Calculated properties

Q: What does HISS+SOC give for NiZrSi$_{2}$ (Pmn2$_{1}$)?
A: The volume is 14.0 Å³ per atom.

Q: What does r2SCAN meta-GGA give for Al$_{4}$PtCaGe$_{2}$ (R$\bar{3}$m)?
A: The volume is 19.8 Å³ per atom.

Task: estimate the DFT (PBEsol) result for SiGe$_{5}$N$_{8}$ (Pm).
Answer: volume 12.2 Å³ per atom

In the lab, unstrained ZnTe (F-43m) shows a volume of 28.08 Å³/atom (diffraction).
Task: estimate the WC result for ZnTe (P6422) (-2.4% biaxial strain in the (11-20) plane).
Answer: volume 25.1 Å³ per atom

Task: estimate the Stillinger-Weber (force field) result for Zn$_{6}$HgCdTe$_{8}$ (Cm) (uniaxial strain ∥ [010]: -1.5%).
Answer: volume 29.5 Å³ per atom

Task: estimate the DFT (PBEsol) result for AuPt (Pm$\bar{3}$m).
Answer: volume 16.0 Å³ per atom

Q: What does SevenNet-l3i5 (machine-learned potential) give for VNbSi$_{3}$C$_{5}$ (P3m1)?
A: The volume is 11.4 Å³ per atom.

Task: estimate the PET-OMAD-S (machine-learned potential) result for AgCu$_{2}$ (P6$_{3}$/mmc).
Answer: volume 13.4 Å³ per atom

Q: What does PET-OMat-S (machine-learned potential) give for HfZr3Pt4Pd8 (I4/mmm)?
A: The volume is 16.3 Å³ per atom.

Q: What does HISS give for Co$_{4}$WNb$_{5}$ (P4/mmm)?
A: The volume is 14.4 Å³ per atom.

Q: What does r2SCAN+D4+SOC give for Zn$_{5}$Hg$_{2}$S$_{7}$ (I$\bar{4}$m2)?
A: The volume is 20.9 Å³ per atom.

Task: estimate the DFT (PBEsol) result for WSi (P2$_{1}$3).
Answer: volume 14.2 Å³ per atom

Task: estimate the MACE-MPA-0 (machine-learned potential) result for Ag$_{2}$InYBa$_{2}$S$_{2}$Se$_{4}$ (C2/m) (uniaxial strain ∥ [100]: +0.75%).
Answer: volume 26.5 Å³ per atom

Task: estimate the HSE06 hybrid DFT result for Gd$_{2}$CN$_{2}$O$_{2}$ (P$\bar{3}$m1).
Answer: volume 14.6 Å³ per atom

Task: estimate the r2SCAN meta-GGA result for VYNO (P4/mmm).
Answer: volume 12.4 Å³ per atom

Q: What does r2SCAN meta-GGA give for Cu$_{5}$Pt$_{3}$ (I$\bar{4}$m2)?
A: The volume is 13.1 Å³ per atom.

Q: What does r2SCAN meta-GGA give for Ir3CuAl6 (P3m1) (-2% biaxial strain in the (0001) plane)?
A: The volume is 15.0 Å³ per atom.

Q: What does r2SCAN meta-GGA give for Mg$_{2}$TlCsSb$_{2}$ (P$\bar{3}$m1)?
A: The volume is 33.8 Å³ per atom.

Q: What does BEEF-vdW give for Li$_{4}$BaGeSi$_{2}$ (P4/mmm)?
A: The volume is 21.9 Å³ per atom.

Q: What does DFT (PBEsol) give for Cu$_{5}$Hg (P4/mmm)?
A: The volume is 12.8 Å³ per atom.

Task: estimate the DFT (PBEsol) result for GaBN$_{2}$ (P3m1) ((0001)-plane biaxial strain: -2%).
Answer: volume 8.3 Å³ per atom

Task: estimate the r2SCAN meta-GGA result for CaLaY2Te4 (P2/m) (+0.8% uniaxial strain along [001]).
Answer: volume 31.2 Å³ per atom

Task: estimate the r2SCAN meta-GGA result for MnCrV$_{6}$ (Cmmm) (external pressure of 5 GPa).
Answer: volume 12.3 Å³ per atom

Q: What does r2SCAN meta-GGA give for CaZrN2O8 (P-3)?
A: The volume is 11.0 Å³ per atom.

Q: What does DFT-LDA give for TiP-type HfAs (P63/mmc) (+1% biaxial strain in the (0001) plane)?
A: The volume is 19.1 Å³ per atom.

Experimentally, GaAsO4 (P3121) has a volume of 13.61 Å³/atom (173 K, diffraction).
Q: What does rSCAN give for GaAsO$_{4}$ (P2$_{1}$/c)?
A: The volume is 9.5 Å³ per atom.

In experiments on Ti (P63/mmc), the volume is 17.66 Å³/atom (diffraction).
Task: estimate the r2SCAN meta-GGA result for Ti (Pm-3n) (remark: doubtful).
Answer: volume 17.7 Å³ per atom

Task: estimate the DFT (PBE) result for Sm3Co9Ga2Si4 (Cmmm).
Answer: volume 14.4 Å³ per atom

Q: What does DFT (PBEsol) give for Ti4Ru3Cu (C2/m)?
A: The volume is 14.1 Å³ per atom.

Q: What does MACE-MPA-0 (machine-learned potential) give for Al$_{2}$Ni$_{2}$FeMnTi$_{2}$ (P$\bar{4}$m2)?
A: The volume is 12.4 Å³ per atom.

Task: estimate the rev-vdW-DF2 result for Mo$_{2}$WS$_{2}$Te$_{4}$ (P3m1).
Answer: volume 23.3 Å³ per atom

Task: estimate the r2SCAN meta-GGA result for Ba3Sc2Cu2O5S2 (I4/mmm) (-0.5% biaxial strain in the (110) plane).
Answer: volume 16.6 Å³ per atom